Relaxed structures from a DFT study of Fe on Hf's site in HfZrO4 (Cmmm)

They can include metastable forms and reference structures, such as a clean host or a free molecule. Learned potentials proposed many of the starting structures, and made any amorphous part.

A periodic cell (FeHf11O48Zr12, charge +1, net moment 3 μB), relaxed in HSE06:
72
Lattice="6.855 -6.8707 0 -6.855 -6.8707 0 0 0 -9.7154" pbc="T T T"
O 0.001 -12.507 -8.286
O 0.001 -1.238 -8.285
Zr 0.001 -10.308 -8.118
O -3.434 -8.975 -8.097
O 3.435 -8.975 -8.097
O 0.001 -8.211 -8.099
Zr -3.467 -6.872 -8.093
Zr 3.469 -6.872 -8.093
O 0.001 -5.535 -8.099
O -3.434 -4.77 -8.097
O 3.435 -4.77 -8.097
Zr 0.001 -3.437 -8.118
O -1.323 -10.364 -6.492
O 1.325 -10.363 -6.492
O -4.78 -6.872 -6.476
O -2.106 -6.872 -6.494
Hf 0.001 -6.872 -6.478
O 2.108 -6.872 -6.495
O 4.781 -6.872 -6.476
Hf -3.427 -3.436 -6.481
O -1.324 -3.38 -6.492
O 1.325 -3.381 -6.492
Hf 3.429 -3.437 -6.481
Hf 0.001 -0.001 -6.505
O 0.001 -12.44 -4.857
Zr 0.001 -10.325 -4.858
O -3.397 -8.977 -4.858
O 3.399 -8.977 -4.858
O 0.001 -8.208 -4.858
Zr -3.413 -6.872 -4.858
Zr 3.414 -6.872 -4.858
O 0.001 -5.536 -4.858
O -3.397 -4.767 -4.858
O 3.399 -4.767 -4.858
Zr 0.001 -3.419 -4.858
O 0.001 -1.304 -4.859
O -1.324 -10.363 -3.224
O 1.325 -10.364 -3.224
O -4.78 -6.872 -3.24
O -2.106 -6.872 -3.222
Hf 0.001 -6.872 -3.238
O 2.108 -6.872 -3.222
O 4.781 -6.872 -3.24
Hf -3.426 -3.437 -3.235
O -1.323 -3.381 -3.224
O 1.325 -3.38 -3.224
Hf 3.428 -3.437 -3.235
Hf 0.001 -0.002 -3.211
Zr 0.001 -10.307 -1.598
O -3.434 -8.974 -1.619
O 3.435 -8.974 -1.619
O 0.001 -8.21 -1.617
Zr -3.467 -6.872 -1.623
Zr 3.468 -6.872 -1.623
O 0.001 -5.533 -1.616
O -3.434 -4.77 -1.619
O 3.435 -4.77 -1.619
Zr 0.001 -3.435 -1.598
O 0.001 -12.506 -1.431
O 0.001 -1.237 -1.431
O -1.333 -10.284 -0.001
O 1.335 -10.284 -0.001
O -4.906 -6.872 0
O -2.136 -6.872 0
Hf 0.001 -6.872 0
O 2.137 -6.872 0
O 4.908 -6.872 0
O -1.333 -3.46 0
O 1.335 -3.46 0
Hf -3.427 -3.437 0
Hf 3.428 -3.437 0
Fe 0.001 -0.001 0

A periodic cell (FeHf11O48Zr12, net moment 4 μB), relaxed in HSE06 with forces of up to 0.15 eV/Å left:
72
Lattice="6.855 -6.8707 0 -6.855 -6.8707 0 0 0 -9.7154" pbc="T T T"
O 0 -12.485 -8.25
O 0 -1.252 -8.26
Zr 0.001 -10.318 -8.116
O -3.415 -8.982 -8.094
O 3.417 -8.981 -8.094
O 0.001 -8.216 -8.095
Zr -3.459 -6.872 -8.12
Zr 3.461 -6.872 -8.12
O 0 -5.527 -8.095
O -3.416 -4.762 -8.093
O 3.418 -4.762 -8.093
Zr 0.001 -3.428 -8.119
O -1.324 -10.361 -6.489
O 1.326 -10.36 -6.489
Hf -6.854 -6.869 -6.514
O -4.775 -6.873 -6.482
O -2.092 -6.872 -6.473
Hf 0.001 -6.873 -6.476
O 2.093 -6.872 -6.473
O 4.777 -6.873 -6.481
Hf -3.426 -3.436 -6.483
O -1.324 -3.38 -6.492
O 1.325 -3.381 -6.492
Hf 3.428 -3.436 -6.483
O 0.001 -12.433 -4.859
Zr 0.001 -10.329 -4.858
O -3.408 -8.981 -4.858
O 3.409 -8.981 -4.857
O 0.001 -8.215 -4.857
Zr -3.409 -6.872 -4.858
Zr 3.41 -6.872 -4.859
O 0.001 -5.528 -4.859
O -3.408 -4.763 -4.859
O 3.409 -4.763 -4.859
Zr 0.001 -3.415 -4.859
O 0.001 -1.311 -4.857
O -1.324 -10.363 -3.225
O 1.325 -10.364 -3.225
O -4.775 -6.87 -3.235
O -2.092 -6.872 -3.244
Hf 0 -6.871 -3.24
O 2.093 -6.872 -3.244
O 4.777 -6.87 -3.234
Hf -3.426 -3.438 -3.233
O -1.324 -3.384 -3.226
O 1.325 -3.383 -3.227
Hf 3.428 -3.437 -3.233
Hf 0.001 -0.004 -3.202
Zr 0 -10.316 -1.597
O -3.416 -8.982 -1.623
O 3.417 -8.982 -1.623
O 0.001 -8.217 -1.621
Zr -3.46 -6.872 -1.595
Zr 3.46 -6.872 -1.595
O 0.001 -5.529 -1.621
O -3.416 -4.763 -1.622
O 3.417 -4.762 -1.622
Zr 0.001 -3.425 -1.599
O 0.002 -12.492 -1.455
O 0.002 -1.259 -1.466
O -1.336 -10.296 0
O 1.337 -10.296 0
O -4.745 -6.872 0
O -2.087 -6.872 0
Hf 0.001 -6.872 0
O 2.089 -6.872 0
O 4.747 -6.872 -0.001
Hf -3.426 -3.437 0
O -1.336 -3.448 -0.001
O 1.338 -3.448 0
Hf 3.428 -3.437 0
Fe 0.001 -0.002 0

A periodic cell (FeHf11O48Zr12, charge -1, net moment 5 μB), relaxed in HSE06:
72
Lattice="6.855 -6.8707 0 -6.855 -6.8707 0 0 0 -9.7154" pbc="T T T"
O 0.001 -12.417 -8.115
Zr 0.001 -10.353 -8.105
O -3.435 -8.98 -8.096
O 3.436 -8.98 -8.096
O 0.001 -8.207 -8.098
Zr -3.479 -6.871 -8.114
Zr 3.48 -6.871 -8.114
O 0.001 -5.538 -8.098
O -3.435 -4.763 -8.095
O 3.437 -4.763 -8.095
Zr 0.001 -3.391 -8.104
O 0.001 -1.328 -8.117
O -1.336 -10.308 -6.477
O 1.337 -10.308 -6.477
O -4.761 -6.875 -6.468
O -2.098 -6.873 -6.487
Hf 0.001 -6.872 -6.488
O 2.1 -6.873 -6.487
O 4.762 -6.875 -6.468
Hf -3.427 -3.435 -6.478
O -1.335 -3.432 -6.478
O 1.337 -3.432 -6.478
Hf 3.429 -3.435 -6.478
Hf 0.001 -0.001 -6.519
O 0.001 -12.412 -4.86
Zr 0.001 -10.322 -4.858
O -3.423 -8.979 -4.857
O 3.425 -8.979 -4.857
O 0.001 -8.204 -4.858
Zr -3.407 -6.872 -4.859
Zr 3.408 -6.872 -4.858
O 0.001 -5.54 -4.858
O -3.423 -4.765 -4.859
O 3.425 -4.765 -4.859
Zr 0.001 -3.422 -4.859
O 0.001 -1.332 -4.856
O -1.336 -10.312 -3.238
O 1.337 -10.312 -3.238
O -4.76 -6.869 -3.248
O -2.099 -6.871 -3.229
Hf 0.001 -6.872 -3.228
O 2.1 -6.872 -3.229
O 4.762 -6.869 -3.248
Hf -3.426 -3.438 -3.238
O -1.336 -3.436 -3.239
O 1.337 -3.436 -3.239
Hf 3.428 -3.438 -3.238
Hf 0.001 -0.002 -3.198
O 0.001 -12.417 -1.599
Zr 0.001 -10.353 -1.612
O -3.435 -8.981 -1.621
O 3.437 -8.981 -1.621
O 0.001 -8.206 -1.618
Zr -3.479 -6.873 -1.601
Zr 3.48 -6.873 -1.601
O 0.001 -5.537 -1.618
O -3.435 -4.764 -1.62
O 3.436 -4.764 -1.62
Zr 0.001 -3.391 -1.611
O 0.001 -1.327 -1.601
O -1.338 -10.295 0
O 1.34 -10.295 0
O -4.792 -6.872 0
O -2.109 -6.872 0
Hf 0.001 -6.872 0
O 2.111 -6.872 0
O 4.794 -6.872 0
Hf -3.427 -3.437 0
O -1.338 -3.449 -0.001
O 1.34 -3.45 -0.001
Hf 3.428 -3.437 0
Fe 0.001 -0.001 0

A periodic cell (FeHf11O48Zr12, charge -2, net moment 4 μB), relaxed in HSE06:
72
Lattice="6.855 -6.8707 0 -6.855 -6.8707 0 0 0 -9.7154" pbc="T T T"
Zr 0.001 -10.358 -8.098
O -3.439 -8.982 -8.095
O 3.441 -8.983 -8.095
O 0.001 -8.198 -8.096
Zr -3.476 -6.872 -8.12
Zr 3.48 -6.872 -8.12
O 0.001 -5.546 -8.096
O -3.439 -4.761 -8.095
O 3.441 -4.762 -8.095
Zr 0.001 -3.386 -8.097
O 0.001 -12.354 -7.998
O 0 -1.39 -7.999
O -1.344 -10.275 -6.467
O 1.346 -10.275 -6.468
O -4.75 -6.873 -6.468
O -2.095 -6.872 -6.479
Hf 0.001 -6.872 -6.489
O 2.097 -6.872 -6.48
O 4.751 -6.872 -6.468
O -1.344 -3.469 -6.468
O 1.346 -3.468 -6.468
Hf -3.427 -3.437 -6.476
Hf 3.428 -3.437 -6.477
Hf 0.001 -0.001 -6.522
O 0.001 -12.398 -4.858
Zr 0.001 -10.324 -4.858
O -3.44 -8.979 -4.858
O 3.442 -8.978 -4.858
O 0.001 -8.199 -4.858
Zr -3.404 -6.872 -4.858
Zr 3.406 -6.872 -4.858
O 0.001 -5.545 -4.858
O -3.44 -4.766 -4.858
O 3.441 -4.765 -4.858
Zr 0 -3.42 -4.858
O 0.001 -1.346 -4.858
O -1.345 -10.276 -3.249
O 1.346 -10.275 -3.249
O -4.75 -6.872 -3.248
O -2.096 -6.872 -3.236
Hf 0 -6.872 -3.227
O 2.097 -6.872 -3.237
O 4.751 -6.872 -3.248
O -1.345 -3.469 -3.249
O 1.346 -3.469 -3.249
Hf -3.427 -3.437 -3.24
Hf 3.428 -3.437 -3.239
Hf 0.001 -0.001 -3.194
O 0.001 -12.354 -1.717
O 0 -1.39 -1.718
Zr 0.001 -10.358 -1.619
O -3.44 -8.982 -1.621
O 3.44 -8.983 -1.621
O 0.001 -8.198 -1.62
Zr -3.478 -6.872 -1.596
Zr 3.478 -6.872 -1.596
O 0.001 -5.546 -1.62
O -3.44 -4.761 -1.621
O 3.44 -4.762 -1.621
Zr 0.001 -3.386 -1.618
O -1.341 -10.292 -0.001
O 1.343 -10.292 0
O -4.747 -6.872 0.001
O -2.099 -6.872 0
Hf 0.001 -6.872 0
O 2.101 -6.872 0
O 4.749 -6.872 -0.001
O -1.341 -3.452 0
O 1.343 -3.452 0
Hf -3.427 -3.437 0
Hf 3.428 -3.437 0
Fe 0.001 -0.001 -0.001

A periodic cell (FeHf11O48Zr12, charge -3, net moment 3 μB), relaxed in HSE06 with forces of up to 0.13 eV/Å left:
72
Lattice="6.855 -6.8707 0 -6.855 -6.8707 0 0 0 -9.7154" pbc="T T T"
O 1.335 -10.286 -9.71
O 2.098 -6.872 -9.712
O 4.765 -6.872 -9.714
O 1.335 -3.458 -9.71
Zr -0.007 -10.354 -8.099
O -3.443 -8.988 -8.095
O 3.45 -8.988 -8.095
O -0.003 -8.198 -8.096
Zr -3.479 -6.872 -8.119
Zr 3.489 -6.872 -8.116
O -0.003 -5.546 -8.096
O -3.443 -4.756 -8.095
O 3.45 -4.756 -8.095
Zr -0.007 -3.39 -8.099
O -0.005 -12.349 -7.996
O -0.005 -1.395 -7.996
O -1.338 -10.268 -6.464
O 1.337 -10.267 -6.469
O -4.759 -6.872 -6.466
O -2.09 -6.872 -6.483
Hf 0.003 -6.872 -6.486
O 2.091 -6.872 -6.482
O 4.762 -6.872 -6.461
O -1.338 -3.476 -6.464
O 1.337 -3.477 -6.469
Hf -3.429 -3.436 -6.478
Hf 3.425 -3.437 -6.478
Hf 0.003 -0.001 -6.526
O 0.001 -12.398 -4.858
Zr 0.001 -10.325 -4.858
O -3.437 -8.984 -4.859
O 3.439 -8.984 -4.857
O 0.001 -8.199 -4.858
Zr -3.408 -6.872 -4.858
Zr 3.409 -6.872 -4.858
O 0.001 -5.545 -4.858
O -3.437 -4.76 -4.859
O 3.439 -4.76 -4.857
Zr 0.001 -3.419 -4.858
O 0.001 -1.346 -4.858
O 1.34 -10.268 -3.252
O -4.76 -6.872 -3.255
O 1.339 -3.477 -3.252
Hf -3.424 -10.307 -3.238
O -1.335 -10.267 -3.247
O -2.09 -6.872 -3.234
Hf -0.001 -6.872 -3.23
O 2.092 -6.872 -3.233
O 4.761 -6.872 -3.25
O -1.335 -3.477 -3.247
Hf -3.424 -3.437 -3.239
Hf -0.001 -0.001 -3.19
O 0.006 -12.349 -1.72
O 0.006 -1.395 -1.72
Zr 0.009 -10.354 -1.617
O -3.448 -8.988 -1.621
O 3.444 -8.988 -1.621
O 0.005 -8.198 -1.62
Zr -3.487 -6.872 -1.6
Zr 3.481 -6.872 -1.597
O 0.004 -5.546 -1.62
O -3.448 -4.756 -1.621
O 3.444 -4.756 -1.621
Zr 0.009 -3.39 -1.617
O -1.333 -10.286 -0.006
O -4.764 -6.872 -0.002
O -2.096 -6.872 -0.004
Hf 0.001 -6.872 0
O -1.333 -3.458 -0.006
Hf -3.427 -3.437 0
Hf 3.428 -3.437 0
Fe 0.001 -0.001 0

A periodic cell (FeHf11O48Zr12, charge -4), relaxed in HSE06 with forces of up to 0.12 eV/Å left:
72
Lattice="6.855 -6.8707 0 -6.855 -6.8707 0 0 0 -9.7154" pbc="T T T"
Fe 0.016 -1.02 -9.714
Zr 0.01 -3.284 -8.201
Zr 0.007 -10.292 -8.094
O -3.443 -9.027 -8.091
O 3.456 -9.027 -8.09
O 0.004 -8.129 -8.108
Zr -3.52 -6.925 -8.129
Zr 3.532 -6.925 -8.129
O 0.003 -5.512 -8.083
O -3.534 -4.809 -8.088
O 3.546 -4.809 -8.087
O 0.006 -12.224 -7.892
O -0.005 -1.339 -7.8
Hf 0.004 -13.611 -6.497
O 1.362 -10.184 -6.45
O -2.097 -6.886 -6.496
O 2.104 -6.886 -6.498
Hf 0.005 -6.797 -6.503
Hf -3.404 -3.474 -6.476
O -1.356 -3.455 -6.462
O 1.368 -3.451 -6.465
Hf 3.417 -3.474 -6.476
O -1.35 -10.185 -6.45
O -4.738 -6.862 -6.446
O 4.745 -6.857 -6.443
O 0.005 -12.289 -4.858
Zr 0.007 -10.211 -4.858
O -3.436 -8.997 -4.858
O 3.448 -8.998 -4.858
O 0.004 -8.125 -4.858
Zr -3.379 -6.908 -4.857
Zr 3.385 -6.908 -4.857
O 0.008 -5.498 -4.857
O -3.438 -4.793 -4.857
O 3.443 -4.791 -4.857
Zr 0.005 -3.327 -4.858
O 0.005 -1.284 -4.857
O -1.35 -10.184 -3.266
O 1.362 -10.183 -3.265
O -4.738 -6.863 -3.269
O 4.745 -6.857 -3.273
O -1.356 -3.454 -3.253
Hf 0.004 -13.611 -3.219
O -2.097 -6.885 -3.219
O 2.104 -6.887 -3.218
Hf 0.004 -6.797 -3.212
Hf -3.404 -3.473 -3.24
Hf 3.417 -3.473 -3.239
O 1.368 -3.45 -3.25
O -0.008 -1.338 -1.913
O 0.008 -12.223 -1.825
Zr 0.007 -10.292 -1.621
O -3.443 -9.027 -1.624
O 3.455 -9.027 -1.625
O 0.003 -8.129 -1.607
Zr -3.521 -6.925 -1.585
Zr 3.532 -6.924 -1.586
O 0.004 -5.512 -1.632
O -3.534 -4.809 -1.628
O 3.546 -4.809 -1.629
Zr 0.009 -3.284 -1.514
O -1.324 -10.251 0
O 1.337 -10.248 0
O -4.766 -7.143 0
O 4.772 -7.135 0
O -2.124 -6.84 0
Hf 0.006 -6.776 0
O 2.132 -6.841 0
O -1.431 -3.706 0
O 1.446 -3.716 0.001
Hf -3.437 -3.495 0
Hf 3.451 -3.497 0

A periodic cell (FeHf11O48Zr12, charge -4, net moment 4 μB), relaxed in HSE06 with forces of up to 0.11 eV/Å left:
72
Lattice="6.855 -6.8707 0 -6.855 -6.8707 0 0 0 -9.7154" pbc="T T T"
O 1.487 -3.692 -9.712
Zr 0.004 -3.358 -8.232
Zr 0.005 -10.348 -8.089
O -3.426 -8.993 -8.098
O 3.437 -8.993 -8.098
O 0.005 -8.174 -8.096
Zr -3.484 -6.886 -8.127
Zr 3.495 -6.886 -8.126
O 0.003 -5.546 -8.092
O -3.52 -4.784 -8.073
O 3.532 -4.784 -8.073
O 0.007 -12.309 -7.936
O 0.005 -1.371 -7.878
Hf 0.005 -13.668 -6.495
O -1.34 -10.225 -6.455
O 1.351 -10.225 -6.455
O -4.739 -6.88 -6.455
O -2.091 -6.865 -6.484
O 2.101 -6.865 -6.484
O 4.749 -6.879 -6.454
Hf 0.005 -6.827 -6.498
Hf -3.395 -3.447 -6.478
Hf 3.405 -3.447 -6.477
O -1.368 -3.463 -6.44
O 1.378 -3.462 -6.443
O 0.005 -12.339 -4.858
Zr 0.005 -10.246 -4.858
O -3.417 -8.975 -4.858
O 3.428 -8.975 -4.858
O 0.005 -8.155 -4.858
Zr -3.392 -6.884 -4.858
Zr 3.402 -6.884 -4.857
O 0.006 -5.528 -4.858
O -3.462 -4.776 -4.858
O 3.471 -4.776 -4.857
Zr 0.005 -3.373 -4.858
O 0.005 -1.307 -4.858
O -1.34 -10.226 -3.26
O 1.35 -10.225 -3.26
O -4.739 -6.88 -3.26
O 4.749 -6.879 -3.261
O -1.367 -3.463 -3.273
O 1.378 -3.462 -3.274
Hf 0.005 -13.668 -3.221
O -2.091 -6.864 -3.231
O 2.101 -6.866 -3.232
Hf 0.005 -6.827 -3.217
Hf -3.394 -3.447 -3.238
Hf 3.405 -3.447 -3.237
O 0.006 -12.309 -1.779
O 0.002 -1.371 -1.837
Zr 0.006 -10.348 -1.626
O -3.426 -8.993 -1.617
O 3.436 -8.993 -1.617
O 0.004 -8.174 -1.619
Zr -3.484 -6.886 -1.588
Zr 3.495 -6.886 -1.588
O 0.006 -5.546 -1.623
O -3.521 -4.784 -1.642
O 3.531 -4.784 -1.643
Zr 0.007 -3.358 -1.483
Hf -3.393 -10.337 0
O -1.311 -10.285 0
O 1.322 -10.284 0
O -4.714 -6.974 0
O 4.724 -6.972 0
O -2.093 -6.858 0
O 2.104 -6.858 0
Hf 0.006 -6.842 0
O -1.476 -3.69 -0.003
Hf -3.452 -3.466 0
Fe 0.009 -0.661 0

A periodic cell (FeHf11O48Zr12, charge -4, net moment 2 μB), relaxed in HSE06 with forces of up to 0.11 eV/Å left:
72
Lattice="6.855 -6.8707 0 -6.855 -6.8707 0 0 0 -9.7154" pbc="T T T"
O 1.342 -10.291 -9.708
O -4.757 -6.872 -9.705
O 2.102 -6.873 -9.712
O 1.343 -3.453 -9.708
Zr -0.007 -10.352 -8.101
O -3.44 -8.987 -8.095
O 3.455 -8.986 -8.096
O -0.008 -8.195 -8.098
Zr -3.474 -6.872 -8.12
Zr 3.506 -6.872 -8.12
O -0.006 -5.55 -8.098
O -3.44 -4.757 -8.095
O 3.456 -4.758 -8.096
Zr -0.008 -3.392 -8.101
O -0.01 -12.359 -7.993
O -0.007 -1.385 -7.994
O -1.345 -10.272 -6.47
O 1.343 -10.272 -6.475
Hf -6.849 -6.872 -6.519
O -4.743 -6.871 -6.462
O -2.09 -6.872 -6.496
Hf 0.007 -6.872 -6.486
O 2.097 -6.872 -6.495
O -1.345 -3.472 -6.471
O 1.343 -3.472 -6.475
Hf -3.429 -3.436 -6.478
Hf 3.426 -3.437 -6.478
O 4.75 -6.873 -6.442
O 0.001 -12.402 -4.858
Zr 0.001 -10.326 -4.858
O -3.426 -8.984 -4.858
O 3.428 -8.984 -4.858
O 0.001 -8.191 -4.858
Zr -3.389 -6.872 -4.857
Zr 3.392 -6.872 -4.859
O 0.001 -5.553 -4.858
O -3.426 -4.76 -4.858
O 3.428 -4.76 -4.858
Zr 0.001 -3.418 -4.858
O 0.001 -1.342 -4.858
O -4.748 -6.873 -3.275
O 4.745 -6.871 -3.254
Hf -3.424 -10.307 -3.238
O -1.341 -10.273 -3.241
O 1.346 -10.272 -3.246
O -2.095 -6.872 -3.22
Hf -0.005 -6.872 -3.23
O 2.092 -6.872 -3.22
Hf 6.851 -6.872 -3.197
O -1.341 -3.472 -3.241
O 1.347 -3.472 -3.246
Hf -3.424 -3.437 -3.238
O 0.011 -12.36 -1.722
O 0.009 -1.384 -1.723
Zr 0.009 -10.351 -1.615
O -3.453 -8.986 -1.62
O 3.441 -8.987 -1.621
O 0.009 -8.195 -1.618
Zr -3.505 -6.872 -1.596
Zr 3.476 -6.872 -1.597
O 0.007 -5.549 -1.618
O -3.455 -4.758 -1.62
O 3.442 -4.757 -1.62
Zr 0.01 -3.392 -1.615
O -1.34 -10.291 -0.008
O -2.1 -6.872 -0.004
Hf 0.001 -6.872 0
O 4.759 -6.872 -0.01
O -1.341 -3.453 -0.008
Hf -3.426 -3.437 -0.001
Hf 3.428 -3.437 0
Fe 0.001 -0.001 -0.001

A periodic cell (FeHf11O48Zr12, charge +2, net moment 4 μB), relaxed in DD-RSH-CAM with forces of up to 0.21 eV/Å left:
72
Lattice="6.855 -6.8707 0 -6.855 -6.8707 0 0 0 -9.7154" pbc="T T T"
O -0.006 -12.485 -8.243
O -0.006 -1.26 -8.241
Zr 0 -10.296 -8.117
O -3.439 -8.959 -8.112
O 3.44 -8.96 -8.112
O 0.001 -8.197 -8.09
O 0.001 -5.547 -8.09
O -3.439 -4.785 -8.112
O 3.44 -4.784 -8.112
Zr 0 -3.446 -8.116
Zr -3.298 -6.872 -8.018
Zr 3.305 -6.872 -8.018
O -1.324 -10.344 -6.493
O 1.325 -10.344 -6.494
O -4.758 -6.872 -6.51
Hf 0.002 -6.872 -6.457
O 4.759 -6.872 -6.507
Hf -3.427 -3.436 -6.478
O -1.325 -3.4 -6.493
O 1.325 -3.4 -6.494
Hf 3.427 -3.437 -6.478
Hf 0 -0.002 -6.518
O -2.093 -6.872 -6.432
O 2.097 -6.872 -6.434
O 0.001 -12.44 -4.858
Zr 0.001 -10.328 -4.858
O -3.428 -8.983 -4.858
O 3.428 -8.983 -4.858
O 0.002 -8.208 -4.858
Zr -3.517 -6.872 -4.859
Zr 3.516 -6.872 -4.857
O 0.002 -5.536 -4.858
O -3.428 -4.761 -4.858
O 3.428 -4.761 -4.858
Zr 0.001 -3.418 -4.858
O 0.001 -1.304 -4.858
O -2.094 -6.872 -3.284
Hf 0.002 -6.872 -3.259
O 2.096 -6.872 -3.282
O -1.324 -10.344 -3.223
O 1.325 -10.345 -3.222
O -4.757 -6.872 -3.207
O 4.76 -6.872 -3.209
Hf -3.427 -3.437 -3.239
O -1.324 -3.401 -3.223
O 1.325 -3.4 -3.223
Hf 3.428 -3.437 -3.239
Hf 0.001 -0.002 -3.197
Zr -3.298 -6.872 -1.698
Zr 3.305 -6.872 -1.699
Zr 0 -10.297 -1.6
O -3.438 -8.959 -1.605
O 3.44 -8.96 -1.604
O 0.001 -8.197 -1.626
O 0.001 -5.547 -1.626
O -3.439 -4.785 -1.605
O 3.44 -4.784 -1.604
Zr 0 -3.445 -1.6
O -0.002 -12.484 -1.473
O -0.002 -1.261 -1.475
O -1.333 -10.285 0
O 1.334 -10.289 0
Fe -6.85 -6.871 0
O -4.791 -6.873 0
O -2.096 -6.872 0
Hf 0.003 -6.87 -0.001
O 2.103 -6.872 -0.001
O 4.8 -6.873 -0.001
O -1.333 -3.458 0
O 1.334 -3.454 0
Hf -3.427 -3.437 0
Hf 3.428 -3.436 0

A periodic cell (FeHf11O48Zr12, charge +1, net moment 3 μB), relaxed in DD-RSH-CAM with forces of up to 0.16 eV/Å left:
72
Lattice="6.855 -6.8707 0 -6.855 -6.8707 0 0 0 -9.7154" pbc="T T T"
O 0 -12.484 -8.217
O 0 -1.262 -8.217
Zr 0.001 -10.294 -8.114
O -3.433 -8.977 -8.096
O 3.434 -8.977 -8.096
O 0.001 -8.201 -8.097
Zr -3.448 -6.872 -8.082
Zr 3.449 -6.872 -8.082
O 0.001 -5.545 -8.097
O -3.433 -4.767 -8.096
O 3.434 -4.768 -8.096
Zr 0.001 -3.452 -8.114
O -1.32 -10.346 -6.488
O 1.322 -10.346 -6.488
O -4.768 -6.873 -6.475
O -2.108 -6.872 -6.487
Hf 0 -6.872 -6.472
O 2.11 -6.872 -6.487
O 4.77 -6.872 -6.475
Hf -3.427 -3.436 -6.48
O -1.321 -3.398 -6.489
O 1.323 -3.399 -6.489
Hf 3.429 -3.437 -6.481
Hf 0.001 0 -6.494
O 0.001 -12.437 -4.857
Zr 0.001 -10.322 -4.858
O -3.403 -8.978 -4.858
O 3.405 -8.978 -4.858
O 0.001 -8.203 -4.858
Zr -3.419 -6.872 -4.858
Zr 3.421 -6.872 -4.858
O 0.001 -5.541 -4.858
O -3.404 -4.766 -4.858
O 3.405 -4.766 -4.858
Zr 0.001 -3.422 -4.858
O 0.001 -1.307 -4.859
O -1.321 -10.345 -3.228
O 1.323 -10.346 -3.227
O -4.768 -6.872 -3.241
O -2.108 -6.872 -3.228
Hf 0.001 -6.872 -3.243
O 2.11 -6.872 -3.229
O 4.77 -6.872 -3.241
Hf -3.426 -3.437 -3.235
O -1.321 -3.399 -3.228
O 1.322 -3.398 -3.228
Hf 3.428 -3.437 -3.235
Hf 0.001 -0.003 -3.22
Zr 0 -10.293 -1.603
O -3.433 -8.976 -1.62
O 3.434 -8.976 -1.62
O 0.001 -8.2 -1.619
Zr -3.448 -6.872 -1.634
Zr 3.449 -6.872 -1.635
O 0.001 -5.543 -1.619
O -3.433 -4.767 -1.62
O 3.434 -4.767 -1.62
Zr 0 -3.449 -1.603
O 0.001 -12.482 -1.5
O 0.001 -1.261 -1.5
O -1.326 -10.277 -0.001
O 1.328 -10.277 -0.001
O -4.85 -6.872 0
O -2.134 -6.872 0
Hf 0.001 -6.872 -0.001
O 2.137 -6.872 0
O 4.852 -6.872 0
O -1.326 -3.467 0
O 1.328 -3.467 0
Hf -3.427 -3.437 0
Hf 3.428 -3.437 -0.001
Fe 0.001 -0.001 -0.001

A periodic cell (FeHf11O48Zr12, charge +1, net moment 5 μB), relaxed in DD-RSH-CAM with forces of up to 0.17 eV/Å left:
72
Lattice="6.855 -6.8707 0 -6.855 -6.8707 0 0 0 -9.7154" pbc="T T T"
O -1.337 -10.305 -9.706
O 1.319 -10.306 -9.708
O -2.096 -6.872 -9.706
O 2.106 -6.872 -9.705
O -1.337 -3.439 -9.706
O 1.319 -3.439 -9.707
O -0.011 -12.55 -8.161
O -0.01 -1.194 -8.159
Zr -0.007 -10.248 -8.111
O -3.444 -8.955 -8.118
O 3.419 -8.985 -8.091
O -0.004 -8.206 -8.094
Zr 3.475 -6.872 -8.097
O -0.004 -5.542 -8.095
O -3.444 -4.789 -8.118
O 3.419 -4.759 -8.091
Zr -0.007 -3.507 -8.111
Zr -3.314 -6.872 -8.022
O -1.333 -10.329 -6.494
O 1.314 -10.349 -6.497
Hf 3.415 -10.309 -6.477
O -4.734 -6.871 -6.474
O -2.07 -6.872 -6.458
O 2.115 -6.872 -6.479
O 4.775 -6.872 -6.458
O -1.333 -3.415 -6.496
O 1.314 -3.395 -6.499
Hf 3.415 -3.434 -6.477
Hf -6.84 -6.866 -6.422
Hf 0.058 -6.874 -6.448
Zr -0.012 -10.318 -4.854
O -3.425 -8.975 -4.86
O 3.409 -8.99 -4.861
O 0.026 -8.203 -4.863
Zr -3.464 -6.872 -4.855
Zr 3.452 -6.872 -4.856
O 0.027 -5.54 -4.865
O -3.424 -4.769 -4.86
O 3.408 -4.754 -4.861
Zr -0.012 -3.424 -4.856
O 0.019 -12.417 -4.838
O 0.019 -1.324 -4.841
O -2.067 -6.872 -3.268
O -1.337 -10.311 -3.237
O 1.318 -10.328 -3.234
Hf 3.416 -10.31 -3.241
Hf -6.836 -6.873 -3.171
O -4.729 -6.872 -3.219
Hf 0.056 -6.87 -3.24
O 2.111 -6.872 -3.247
O 4.774 -6.872 -3.236
O -1.336 -3.433 -3.238
O 1.318 -3.415 -3.234
Hf 3.416 -3.434 -3.241
Zr -3.287 -6.872 -1.692
O -0.017 -12.433 -1.568
Zr -0.009 -10.344 -1.615
O -3.447 -8.956 -1.598
O 3.421 -8.988 -1.626
O -0.004 -8.197 -1.622
Zr 3.445 -6.872 -1.62
O -0.004 -5.547 -1.62
O -3.446 -4.788 -1.598
O 3.421 -4.756 -1.626
Zr -0.009 -3.399 -1.615
O -0.016 -1.31 -1.566
Fe 6.684 -6.869 -0.078
Hf 3.42 -10.294 -0.001
O -4.839 -6.872 -0.021
Hf 0.037 -6.875 -0.032
O 4.734 -6.872 -0.018
Hf 3.42 -3.45 -0.001
